C10H9N3 (space group P-1, #2), P = 1.5 GPa by r²SCAN+D3(BJ) (remark: doubtful) => mean electron mass 7.11 electron masses
Na2PbI4 (sodium lead iodide) (space group Imma, #74), Imma chemical order, 62% hetero-pairs by r²SCAN => energy of formation -1.26 eV per atom
Cd5ZnS3Se3 (space group P3m1) by GGA-PBEsol => hole mass (harmonic mean over directions) 0.225 m_e
PbSnS2 (lead tin sulfide) (space group P4/mmm, #123) by BEEF-vdW => volume 26.8 Å³ per atom
ZnSnSe3 (zinc tin selenide) (space group R-3, #148) by GGA-PBEsol (remark: doubtful: the gap is so narrow that the bands may be inverted) => hole mass (harmonic mean over directions) 0.367 m_e
Na2MgCuF6 (sodium magnesium copper fluoride) (space group R3, #146) by GGA-PBEsol => largest spin moment on one atom 0.781 μB
HfPtS4 (hafnium platinum sulfide) (space group I41md, #109) by r²SCAN => energy of formation -0.84 eV per atom
intermetallic Ni9AuSn2 (space group P4/mmm, #123), lattice parameters set to Ni9InSn2 values by PBEsol+DMFT => largest lasting moment of a d shell in the paramagnet 0.299 μB, largest instantaneous moment of a d shell 1.022 μB, mass enhancement of the quasiparticles 1.854
intermetallic Co3CuPtNi3 (space group Fmmm, #69) by r²SCAN => energy of formation -0.01 eV per atom
Mg2VO3 (magnesium vanadium oxide) (space group Immm, #71), +2% [010] uniaxial strain by HSE => largest spin moment on one atom 2.587 μB, energy relative to the unstrained cell 3.372 meV/atom, uniaxial stress, positive in tension 5.678 GPa
L10 CoPt (space group P4/mmm), +3.38% shear strain between [100] and [001] by WC => net moment 1.14 μB per atom [experiment: unstrained CoPt (P4/mmm): net moment = 1.2 μB/atom]
ordered MgSiSb0.5P0.5As (space group P1, #1) by r²SCAN => calculated smallest direct gap 1.194 eV
Sr2GaSe4 (strontium gallium selenide) (space group P21/c, #14) by PET-OMat-S (machine-learned potential) => energy of formation -1.38 eV per atom
Zr3VGa2C2 (zirconium vanadium gallium carbide) (space group P-3m1, #164) by PET-OMat-S (machine-learned potential) => bulk modulus 124 GPa
intermetallic Sr3Zn (space group P4/mmm, #123), under biaxial strain of +2% in the (001) plane by vdW-DF2 => density of states within about 0.2 eV of the Fermi level 0.996 states/eV per atom, mean Fermi velocity 3.160 10⁵ m/s, energy relative to the unstrained cell 2.484 meV/atom, mean in-plane stress, positive in tension 0.450 GPa
Mo6MnFeAl4C4 (space group Cm, #8), +2.4% [010] uniaxial strain by HSE => calculated band gap 0.00 eV
Zr3NbAl2C2 (zirconium niobium aluminum carbide) (space group P3m1, #156), under biaxial strain of -1% in the (0001) plane by PET-OMat-S (machine-learned potential) => volume 16.4 Å³ per atom
ordered AuGaS1.5Se0.5 (space group R3m, #160) by r²SCAN+D3(BJ) => volume 23.7 Å³ per atom
Ti3HfMn4 (space group Fmmm) by GGA-PBEsol => volume 13.5 Å³ per atom
NbCu2 (space group Immm) by HISS => lowest optical phonon at the zone centre (negative if imaginary) 119.1 cm⁻¹
HfTiP (hafnium titanium phosphide) (space group P-62m, #189) by PET-OMAD-S (machine-learned potential) => volume 15.7 Å³ per atom
PdO2F2 (space group P-1, #2), under biaxial strain of +2.4% in the (100) plane by r²SCAN+D3(BJ) => calculated band gap 1.10 eV
intermetallic Mo4W5 (space group P-3m1, #164), lattice parameters set to Ta4W5 values by r²SCAN => density of states within about 0.2 eV of the Fermi level 0.498 states/eV per atom, shear modulus (Hill average) 118.6 GPa, Young's modulus (Hill average) 304.6 GPa, elastic constant C11 387.0 GPa, elastic constant C12 152.1 GPa, elastic constant C13 165.9 GPa
intermetallic SrCoAl2 (space group Cmcm, #63) by r²SCAN => density of states within about 0.2 eV of the Fermi level 0.599 states/eV per atom
ordered AlP0.25As0.75 (space group Amm2, #38) by r²SCAN => lattice constant a 3.977 Å, lattice constant b 7.955 Å, lattice constant c 11.25 Å, density 3.393 g/cm³, mean distance to the nearest neighbour 2.417 Å
TiTaO4 (space group P2/c) by GGA-PBEsol => volume 11.0 Å³ per atom
intermetallic ScCdIn2 (space group P4/mmm, #123) by GGA-PBEsol => energy of formation -0.39 eV per atom
ordered Mg0.5Zn0.5Se (space group P4/mmm, #123) by BEEF-vdW => elastic Debye temperature 321.0 K
Fe9Al2Pt (space group P-3m1) by HSE => net moment 2.18 μB per atom
Y2Ru2O7 (yttrium ruthenate) (space group Fd-3m, #227) by GGA-PBEsol => density of states within about 0.4 eV of the Fermi level 0.702 states/eV per atom, spin polarisation near the Fermi level -12.57 %, largest spin moment on one atom 0.277 μB [experiment: ordered moment = 1.36 μB (for Ru, roughly, by neutron scattering)]
Sr2LuAsO6 (space group C2/m, #12) by HLE16 => mean electronic relative permittivity 3.608, long-wavelength refractive index (mean over directions) 1.900
ordered Sn2BTe0.5Se0.5 (space group P-6m2, #187), lattice parameters set to Sn4C2TeSe values by GGA-PBEsol => calculated band gap 0.00 eV